{"formula": "ε-InSe", "case": "under 2 GPa", "xc": "rev-vdW-DF2", "average volume per atom [Å^3/atom]": 28.0}
{"formula": "ordered Ta₀.₅Nb₀.₅P", "sg": "Pmm2, no. 25", "case": "+0.75% isotropic strain within the (010) plane", "xc": "r2SCAN+rVV10+SOC", "average volume per atom [Å^3/atom]": 15.9}
{"formula": "Ca₆Te₂Se₃", "sg": "C2/m, no. 12", "xc": "DFT (LDA)", "average volume per atom [Å^3/atom]": 28.5}
{"formula": "CaBi₂SnO₆ (calcium bismuth tin oxide)", "sg": "R3, no. 146", "case": "-0.5% [11-20] uniaxial strain", "xc": "DFT-r2SCAN", "average volume per atom [Å^3/atom]": 14.8}
{"formula": "Al2WO6", "sg": "P-31m", "case": "at 7.5 GPa", "xc": "PET-MAD-S 1.6 (machine-learned potential)", "average volume per atom [Å^3/atom]": 9.1}
{"formula": "MnAlH₆ (manganese aluminum hydride)", "sg": "R-3, no. 148", "xc": "DFT-r2SCAN", "remark": "doubtful: it relaxed to a cell whose proportions differ from the given one's by over 8%", "average volume per atom [Å^3/atom]": 9.4}
{"formula": "Y₄Ga₂Al intermetallic", "sg": "R-3m, no. 166", "xc": "DFT-HSE06", "average volume per atom [Å^3/atom]": 25.6}
{"formula": "BaPdZn₂ intermetallic", "sg": "R-3m, no. 166", "xc": "DFT (LDA)", "average volume per atom [Å^3/atom]": 22.4}
{"formula": "Cr₃MnAl₂ intermetallic", "sg": "P4mm, no. 99", "xc": "rSCAN", "average volume per atom [Å^3/atom]": 12.0}
{"formula": "AgIn₃P₂Te₂", "sg": "P-4m2, no. 115", "xc": "DFT-PBEsol", "average volume per atom [Å^3/atom]": 29.0}
{"formula": "Ta₂Au intermetallic", "sg": "Fmmm, no. 69", "xc": "vdW-DF3-opt1", "average volume per atom [Å^3/atom]": 17.4}
{"formula": "tetragonal BiOBr", "sg": "P4/nmm", "xc": "SevenNet-l3i5+D3(BJ) (machine-learned potential)", "average volume per atom [Å^3/atom]": 20.7, "experimental value": "volume 20.64 Å³/atom (diffraction)"}
{"formula": "CoCuGa2", "sg": "I-4m2", "xc": "DFT-HSE06", "average volume per atom [Å^3/atom]": 12.5}
{"formula": "SrAl₂Te₄ (strontium aluminum telluride)", "sg": "I422, no. 97", "case": "-1.5% isotropic strain within the (001) plane", "xc": "r2SCAN-L", "average volume per atom [Å^3/atom]": 32.8}
{"formula": "AuMg2GaO4", "sg": "I-42m", "xc": "DFT-HSE06", "average volume per atom [Å^3/atom]": 12.7}
{"formula": "4H-ZnS", "sg": "P63mc", "case": "at 7.5 GPa", "xc": "DFT-PBEsol", "average volume per atom [Å^3/atom]": 17.7, "experimental value": "ZnS (4-layer polytype, P63mc) at ambient pressure: volume 19.81 Å³/atom (diffraction)"}
{"formula": "LaPtGe₂Si", "sg": "I4mm, no. 107", "xc": "MACE-MPA-0 (machine-learned potential)", "average volume per atom [Å^3/atom]": 19.9}
{"formula": "GaAsO₃", "sg": "R3m, no. 160", "xc": "MACE-MPA-0 (machine-learned potential)", "average volume per atom [Å^3/atom]": 13.3}
{"formula": "Ca₃Ir₂Au intermetallic", "sg": "P4/mmm, no. 123", "xc": "MACE-MPA-0 (machine-learned potential)", "average volume per atom [Å^3/atom]": 21.3}
{"formula": "ZnAt₂", "sg": "P-3m1, no. 164", "xc": "rVV10", "average volume per atom [Å^3/atom]": 35.7}
{"formula": "BeCd₂ZnTe₄ (beryllium cadmium zinc telluride)", "sg": "R3m, no. 160", "case": "+3% isotropic strain within the (0001) plane", "xc": "PET-OMAD-S (machine-learned potential)", "average volume per atom [Å^3/atom]": 30.7}
{"formula": "Hg4SSeTe2", "sg": "I-42m", "case": "+2.4% uniaxial strain along [110]", "xc": "Stillinger-Weber (force field)", "average volume per atom [Å^3/atom]": 30.2}
{"formula": "CdSnGeZnO₄", "sg": "Pm, no. 6", "xc": "DFT-HSE06", "average volume per atom [Å^3/atom]": 14.9}
{"formula": "Au₂Al₃ intermetallic", "sg": "P-3m1, no. 164", "xc": "EAM (force field)", "average volume per atom [Å^3/atom]": 19.3}
{"formula": "SrCuCl₄ (strontium copper chloride)", "sg": "I4/mcm, no. 140", "xc": "DFT-PBEsol", "remark": "not the ground state", "average volume per atom [Å^3/atom]": 24.1}
{"formula": "β-TaNO", "sg": "P21/c", "xc": "DFT-r2SCAN", "average volume per atom [Å^3/atom]": 10.7, "experimental value": "volume 10.66 Å³/atom (diffraction)"}
{"formula": "Li4SrAs2", "sg": "R-3m", "xc": "PET-OMat-S (machine-learned potential)", "average volume per atom [Å^3/atom]": 19.4}
{"formula": "HfTiSi2O8", "sg": "C222", "case": "-2.25% uniaxial strain along [010]", "xc": "PET-MAD-S 1.6+D3(BJ) (machine-learned potential)", "average volume per atom [Å^3/atom]": 10.5}
{"formula": "BaZnTe2O7", "sg": "Ama2", "case": "at 2.5 GPa", "xc": "BEEF-vdW", "average volume per atom [Å^3/atom]": 14.5, "experimental value": "BaZnTe2O7 (Ama2) at ambient pressure: volume 14.12 Å³/atom (296 K, diffraction)"}
{"formula": "β-PbO₂", "sg": "P4₂/mnm, no. 136", "case": "+1.2% isotropic strain within the (100) plane", "xc": "DFT-HSE06", "average volume per atom [Å^3/atom]": 13.9, "experimental value": "unstrained PbO2 (P42/mnm): volume 13.88 Å³/atom (diffraction)"}
{"formula": "MoNi₃Zn₂ intermetallic", "sg": "P4/mmm, no. 123", "xc": "DFT-r2SCAN", "average volume per atom [Å^3/atom]": 12.0}
{"formula": "MgScNO", "sg": "Pmma, no. 51", "xc": "DFT-PBEsol", "average volume per atom [Å^3/atom]": 12.3}